DFT results

Within optPBE-vdW, Ca2InSbO6 (space group C2/m) (+1.6% biaxial strain in the (100) plane, other dimensions held) is found to have a calculated smallest direct gap of 1.901 eV. Experimentally, unstrained Ca2InSbO6 (P21/c) has a band gap of 4.5 eV (powder, diffuse reflectance).
In2Al2P3As (space group R3m) (+3% biaxial strain in the (0001) plane) was studied in GFN1-xTB (tight binding), where its volume equals 25.0 Å³ per atom.
Within rVV10, ordered TiS0.5Se1.5 (space group Pm) (+1.5% uniaxial strain along [100]) is found to have a volume of 22.1 Å³ per atom.
ordered In0.25Ga0.25Al0.5N (space group R3m) was studied in r2SCAN+rVV10+SOC, where its volume equals 11.8 Å³ per atom.
BeGePAs (space group I212121) was studied in DD-r2SCANH, where its calculated smallest direct gap equals 1.800 eV.
Within DFT (LDA), MgPd2Sn (space group Fm-3m) is found to have a density of states within about 0.2 eV of the Fermi level of 0.343 states/eV per atom and a mean Fermi velocity of 9.902 10⁵ m/s.
Within HISS, Ta5NbC3 (space group Cm) is found to have a volume of 13.6 Å³ per atom.
Ba2MgS2I2 (space group I4/mmm) was studied in DFT (PBEsol), where its elastic Debye temperature equals 214.3 K.
Sc2SiGeO7 (space group Cm) (-1.5% biaxial strain in the (001) plane) was studied in DFT (r2SCAN), where its longest distance from Ge to its first shell of neighbours equals 1.746 Å and its strain normal to the (001) plane equals 1.507 %.
Ti4SbN2S (space group P-6m2) (on the lattice of Ti4AsN2S) was studied in DFT (r2SCAN), where its resistivity from phonons at 300 K (in the basal plane) equals 17.84 μΩ cm, its resistivity from phonons at 300 K (along c) equals 28.24 μΩ cm, its electron-phonon coupling constant λ equals 0.276 and its electrons' mean free path at 300 K equals 8.852 nm.
Within DFT (r2SCAN), Al5N2PAs2 (space group Cm) is found to have a lowest optical phonon at the zone centre (negative if imaginary) of 91.55 cm⁻¹.
Y3HfN4 (space group Cmmm) was studied in DFT (PBEsol) (remark: without LO-TO splitting), where its top optical phonon equals 590 cm⁻¹.
Within DFT (PBEsol), AgNi4Zn5 (space group P4/mmm) is found to have an energy of formation of -0.23 eV per atom.
MoRuNi2 (space group I-4m2) was studied in DFT (LDA) (remark: doubtful: it includes the strain energy of another functional's geometry), where its energy of formation equals -0.04 eV per atom.
TiMoCN (space group P31m) was studied in AM05, where its density of states within about 0.4 eV of the Fermi level equals 0.459 states/eV per atom.
ordered Cd0.4Zn0.6S0.4Te0.6 (space group R3m) (+2.4% biaxial strain in the (0001) plane) was studied in hybrid DFT (HSE06), where its calculated smallest direct gap equals 1.101 eV, its energy relative to the unstrained cell equals 9.012 meV/atom and its mean in-plane stress, positive in tension equals 2.115 GPa.